Computed values

Formula	Space group	System	Method	Remark	Result	measured
GaBP2	P-4m2	-	LDA (VWN)	doubtful: the gap is so narrow that the bands may be inverted	electron band mass 0.25 m₀	-
NbC	P6₃/mmc, no. 194	-	DFT (LDA)	-	V/N 11 A^3/atom	NbC (Fm-3m): volume = 11.16 Å³/atom (diffraction)
PbAl₂C₂	P3̄m1, no. 164	-	SevenNet-l3i5 (machine-learned potential)	-	lowest ω_opt(Γ) (< 0 if imaginary) -205.1 cm^-1	-
Rb₄ClF₃	Pm3̄m, no. 221	-	DFT-PBEsol	-	mean high-frequency relative permittivity 2.180; n∞ (orientational average) 1.476; Δn (ne − no) 0.000	-
Ga₂AlN₃	P3m1, no. 156	+2% biaxial strain in the (0001) plane, other dimensions held	DFT (LDA)	-	calculated lowest direct band-gap energy E_dir 2.093 eV	Ga2AlN3 (alloy, P63mc): band gap = 4.09 eV (film, photoluminescence peak)
AuAg₂Sn	P6̄m2, no. 187	-	MACE-MPA-0 (machine-learned potential)	-	formation energy from the elements 0.0 eV per atom	-
B2 CoAl	Pm-3m	+2% uniaxial strain along [001]	optB88-vdW	-	V/N 11 A^3/atom	-
β-cristobalite SiO₂	I4̄2d, no. 122	+2% uniaxial strain along [001]	DFT-PBE	-	calculated band-gap energy 6.6 eV	unstrained SiO2 (amorphous, fused silica): band gap = 8.9 eV
rock-salt ZrN	Fm-3m	-	DFT-PBEsol	-	electron-phonon coupling strength λ 0.692; electronic MFP λe (T = 300 K) 6.076 nm	electron–phonon coupling constant = 0.6266 (by McMillan's formula)
AlB2-type TaB₂	-	-	DFT-PBE	-	lowest ω_opt(Γ) (< 0 if imaginary) 402.5 cm^-1	-
AlSb	-	+1.5% uniaxial strain along [001]	DFT-PBEsol	-	crystallographic density Dx 4.214 g/cm3; average nearest-neighbor distance 2.670 Å; shortest center-to-vertex distance in the Al coordination polyhedron 2.670 Å; largest Al–ligand distance in the first coordination shell 2.670 Å; average strain perpendicular to the loading direction -0.486 %	unstrained AlSb (cubic, F-43m): density = 4.26 g/cm³ (298 K)
TiSiC2	P3m1	-1% uniaxial strain along [1-100]	DFT-PBE	-	V/N 12 A^3/atom	-
Ti₄CN₂	I4/mmm, no. 139	-	DFT-PBEsol	-	C33 435.8 GPa; C44 136.9 GPa; Poisson's ratio from the Hill-averaged bulk and shear moduli 0.261; polycrystalline longitudinal sound velocity 9.092 km/s; transverse sound velocity vt of the polycrystalline aggregate 5.174 km/s; elastic-constant Debye temperature TD 775.4 K	-
w-BN	-	at 9 GPa	WC	-	calculated lowest direct band-gap energy E_dir 8.356 eV	BN (hexagonal (h-BN), P63/mmc): smallest direct gap = 6.4 eV (film, 300 K, photocurrent spectroscopy)
SnSiO₄	I4̄, no. 82	-	DFT-r2SCAN	doubtful	harmonic mean of the directional hole effective masses 4.651 m₀	-
rock-salt LaS	Fm-3m	-1.6% biaxial strain in the (001) plane	DFT-PBEsol	-	lowest ω_opt(Γ) (< 0 if imaginary) 263.4 cm^-1; basal-plane ρe-ph at 300 K 12.63 μΩ cm; c-axis electron-phonon resistivity at 300 K 14.52 μΩ cm; electron-phonon coupling strength λ 0.360; electronic MFP λe (T = 300 K) 8.664 nm	unstrained LaS (NaCl type, Fm-3m): resistivity = 30 μΩ cm; unstrained LaS (cubic, Fm-3m): resistivity = 25 μΩ cm